{"compound": "Ba2PtIn2BiAs2", "space_group": "P3m1", "system": "(01-13) surface", "method": "r2SCAN+rVV10", "specific surface energy [J/m²]": 0.7}
{"compound": "B2 PdIn", "system": "wavelength: 633, thickness: 10", "method": "PBEsol", "b*": 2, "chroma C*": 3, "integrated solar absorptance A_sol of an optically flat surface [%]": 32, "luminous transmittance in daylight (10 nm film) [%]": 41, "width of the photon-energy interval showing hyperbolic behaviour [eV]": 0.00, "polarization-dependent reflectance difference (633 nm) [points]": 0}
{"compound": "CsCl-type IrAl", "method": "Meep, on r2SCAN", "dense L/S contrast of the mask [%]": 100, "mask-induced best-focus difference between two pitches [nm]": 12.8}
{"compound": "BiTe2", "space_group": "No. 12", "system": "ISPIN = 1", "method": "r2SCAN+rVV10", "computed bandgap energy [eV]": 0.0}
{"compound": "(BF3)3(OF2)2", "space_group": "No. 5", "system": "pH: 7", "method": "a Pourbaix diagram (r2SCAN+rVV10, with tabulated energies of ions and oxides)", "aqueous decomposition free energy ΔG_pbx at 1.23 V and pH 7 [eV/atom]": 1.13, "atomic fraction lost to dissolution or gas evolution at pH 7 and 1.23 V (excluding O and H) [%]": 100, "V(O-containing solid products)/V(parent) at pH 7, E = 1.23 V": 0.0}
{"compound": "W3O8", "space_group": "No. 65", "method": "r2SCAN+U", "K0 [GPa]": 189}
{"compound": "ordered In0.25Al0.75As", "space_group": "No. 215", "method": "HSE06", "net magnetic moment μ [μB per atom]": 0.0}
{"compound": "NaCaTa2O6", "space_group": "No. 31", "method": "r2SCAN", "smallest principal value of ħω_p [eV]": 3.53, "second-highest principal plasma energy divided by the highest": 0.99, "integrated solar absorptance A_sol of an optically flat surface [%]": 54, "luminous transmittance in daylight (10 nm film) [%]": 97, "−Re(ε)/Im(ε) at a wavelength of 633 nm": 0.00, "reflectivity at 633 nm [%]": 3}